Simulation summary

Crystal & Symmetry & System & experimental value & Functional & Remark & Result \\
\hline
SrCdOS & R3m & pressurized to 4 GPa & - & DFT (PBE) & - & average volume per atom 18.8 Å3/atom \\
SnSi₇C₈ & P3m1 & shear strain of +1.5% between the [0001] and [11̄00] directions & - & HSE06@PBE & - & calculated lowest direct band-gap energy E_dir 3.479 eV \\
Zr3HfO8 & P-4m2 & +3% biaxial strain in the (110) plane, other dimensions held & - & optB88-vdW & - & calculated lowest direct band-gap energy E_dir 4.035 eV \\
cadmium diiodide (CdI₂) & R3m & - & CdI2 (CdI2 type, P-3m1): formation enthalpy -204 kJ/mol & SevenNet-l3i5+D3(BJ) (machine-learned potential) & - & ΔEf -0.86 eV/atom \\
SbNbCl₄I₄ & Pmmm & - & - & PBE+D3(BJ) & doubtful: the cells may differ in a second way, such as a distortion that only some of them made, so their differences needn't come from the stated change & near-Fermi-level density of states (DOS, window half-width ≈ 0.4 eV) 0.274 states/eV per atom; energy relative to the ordered Imm2 structure 36.60 meV per atom \\
NbWMo₂S₈ & Pmm2 & -3% (010) biaxial strain & - & r²SCAN+D3(BJ) & - & maximum distance from S to its first-shell neighbors 2.431 Å; strain component in the direction normal to (010) 1.001 % \\
SnSi₅C₄Ge₂ & P3m1 & - & - & PET-OMAD-S (machine-learned potential) & - & average volume per atom 14.2 Å3/atom \\
WMo₃S₂Se₆ & Cm & under biaxial strain of -4.5% in the (100) plane, other dimensions fixed & - & GFN1-xTB (tight binding) & doubtful: it relaxed to a cell whose proportions differ from the given one's by over 8% & hole eff. mass (directional harmonic avg.) 1.035 m0; strain energy 45.54 meV per atom; direction-averaged in-plane stress σip (positive for tension) -9.259 GPa \\
Al₅GaAs₄Sb₂ & P1 & -2% (100) biaxial strain & - & CHGNet 0.3.0 (machine-learned potential) & - & average volume per atom 25.1 Å3/atom \\
K2NiF4-type Ba₂ZrO₄ & - & - & volume 17.16 Å³/atom (diffraction) & PET-MAD-S 1.6 (machine-learned potential) & - & average volume per atom 16.9 Å3/atom \\
GeSi₂N₄ & Imma & - & - & HSE06@PBE & - & calculated band-gap energy 3.16 eV \\
PbCdS₂ & Cm & - & - & AM05 & doubtful: it includes the strain energy of another functional's geometry & ΔEf -0.41 eV/atom \\
PbSn4S5 & I4/mmm & -1% uniaxial strain along [110] & unstrained PbSn4S5 (montesite): density 5.66 g/cm³ (natural, massive; species status uncertain) & DFT (PBEsol) & - & a 4.063 Å; cell parameter along the c axis 28.90 Å; ρ_calc 5.865 g/cm3; avg. NN distance rNN 2.837 Å; shortest center-to-vertex distance in the S coordination polyhedron 2.824 Å; maximum distance from S to its first-shell neighbors 2.962 Å \\
RbCuTiN₂ & P4̄m2 & +1.5% [001] uniaxial strain & - & DFT (PBEsol) & - & average volume per atom 16.5 Å3/atom \\
cristobalite-like boron orthophosphate & - & - & - & HSE06@PBE & - & calculated band-gap energy 9.42 eV \\
Cd₅ZnS₅Se & P3m1 & pressurized to 0.5 GPa & - & DFT (PBE) & - & average volume per atom 25.4 Å3/atom \\
TiHfCN & P4/mmm & - & - & WC & - & average volume per atom 10.8 Å3/atom \\
Ga₂SeS & P6̄m2 & -1.6% [112̄0] uniaxial strain & - & PBE+D3(BJ) & - & cell parameter along the c axis 15.71 Å; ρ_calc 4.536 g/cm3; avg. NN distance rNN 2.409 Å; shortest center-to-vertex distance in the Ga coordination polyhedron 2.370 Å; maximum distance from Ga to its first-shell neighbors 2.459 Å; mean lateral strain ε_lat 0.381 % \\
Cd2SSe & C2/m & - & - & DFT (PBE) & - & average volume per atom 22.3 Å3/atom \\
Ga₂Al₄AsPSb₄ & P3m1 & -1.6% (0001) biaxial strain & - & PBEsol+D3(BJ) & doubtful: it includes the strain energy of another functional's geometry & strain energy 0.906 meV per atom \\
CoNiSi₂ & P2₁ & -1% [100] uniaxial strain & - & PET-OMAD-S (machine-learned potential) & - & average volume per atom 10.8 Å3/atom \\
Pb2FeNbO6 & P4/mmm & +4.5% shear strain between [001] and [100] & - & PET-OMat-S (machine-learned potential) & - & strain energy 5.320 meV per atom; tangential stress 3.028 GPa \\
MnFe₂Pd₄Pt₅ & Pmm2 & - & - & r2SCAN meta-GGA & - & near-Fermi-level density of states (DOS, window half-width ≈ 0.4 eV) 0.658 states/eV per atom; spin polarization around the Fermi energy -19.40 %; max. atomic spin moment ms 4.015 Bohr magnetons \\
CSi₅ & I4̄m2 & - & - & GFN1-xTB (tight binding) & - & average volume per atom 17.9 Å3/atom \\